{"formula": "Mo2S2SeTe", "sg": "P3m1", "case": "-1% biaxial strain in the (0001) plane", "xc": "r²SCAN+D3(BJ)", "mean atomic volume [Å3/atom]": 19.8}
{"formula": "Mg2Ta2O7", "sg": "C2/m", "case": "-1.5% uniaxial strain parallel to [100]", "xc": "GAM", "mean atomic volume [Å3/atom]": 13.8}
{"formula": "GaAlSe2", "sg": "P-6m2", "case": "(0001) in-plane biaxial strain of -1%", "xc": "PBEsol+D3(BJ)", "mean atomic volume [Å3/atom]": 22.9}
{"formula": "SiGe2", "sg": "Fddd", "xc": "GGA-PBEsol", "mean atomic volume [Å3/atom]": 17.4}
{"formula": "CaInSb", "sg": "P63/mmc", "case": "P = 2 GPa", "xc": "GGA-PBEsol", "mean atomic volume [Å3/atom]": 26.4}
{"formula": "In4SnSe8", "sg": "R3m", "case": "+1.5% uniaxial strain parallel to [1-100]", "xc": "PET-OMAD-S (machine-learned potential)", "mean atomic volume [Å3/atom]": 26.8}
{"formula": "Rb2CdTiO4", "sg": "I-4", "xc": "GGA-PBEsol", "mean atomic volume [Å3/atom]": 18.4}
{"formula": "KTlAu2I4", "sg": "I222", "case": "-3.6% biaxial strain in the (010) plane", "xc": "GGA-PBEsol", "mean atomic volume [Å3/atom]": 35.2}
{"formula": "BaTaNO2", "sg": "P4/mmm", "xc": "SCAN", "mean atomic volume [Å3/atom]": 13.8}
{"formula": "Co6BGa2", "sg": "P-62m", "xc": "GGA-PBEsol", "mean atomic volume [Å3/atom]": 10.6}
{"formula": "Al4C2SSe", "sg": "I-4", "xc": "HSE", "mean atomic volume [Å3/atom]": 15.8}
{"formula": "Co2RuNiCu3", "sg": "Fmm2", "case": "I4mm site ordering, fraction of unlike pairs = 0%", "xc": "r²SCAN", "remark": "doubtful", "mean atomic volume [Å3/atom]": 11.5}
{"formula": "InGa2AlP4", "sg": "I-4", "xc": "HSE", "mean atomic volume [Å3/atom]": 21.5}
{"formula": "C10H12P2O4", "sg": "P-1", "case": "at 1 GPa", "xc": "SevenNet-0+D3(BJ) (machine-learned potential)", "mean atomic volume [Å3/atom]": 9.4}
{"formula": "In5Te6", "sg": "C2/m", "xc": "PET-OMAD-S (machine-learned potential)", "mean atomic volume [Å3/atom]": 30.0}
{"formula": "SnO2", "sg": "C2/m", "xc": "r²SCAN", "mean atomic volume [Å3/atom]": 12.8, "experiment": "SnO2 (P42/mnm): volume 11.91 Å³/atom (diffraction)"}
{"formula": "GaSb", "sg": "Pa-3", "case": "+1.6% biaxial strain in the (111) plane", "xc": "PET-OMAD-S (machine-learned potential)", "mean atomic volume [Å3/atom]": 26.6}
{"formula": "Ba6IrO", "sg": "P-31m", "xc": "vdW-DF3-opt2", "mean atomic volume [Å3/atom]": 44.7}
{"formula": "ZrSn2S3Se3", "sg": "Cm", "xc": "r²SCAN+D3(BJ)", "mean atomic volume [Å3/atom]": 24.7}
{"formula": "SnGe2Si5", "sg": "Pmm2", "xc": "GGA-PBEsol", "mean atomic volume [Å3/atom]": 22.2}
{"formula": "AgZnBi", "sg": "C2/m", "case": "(010) in-plane biaxial strain of +2.4%", "xc": "GGA-PBEsol", "mean atomic volume [Å3/atom]": 22.3}
{"formula": "NaAlO2", "sg": "P63/mmc", "xc": "MS2", "mean atomic volume [Å3/atom]": 11.2}
{"formula": "CSe2", "sg": "P-3m1", "xc": "rVV10", "mean atomic volume [Å3/atom]": 17.5}
{"formula": "Kr", "sg": "Fm-3m", "xc": "r²SCAN+D3(BJ)", "mean atomic volume [Å3/atom]": 46.3}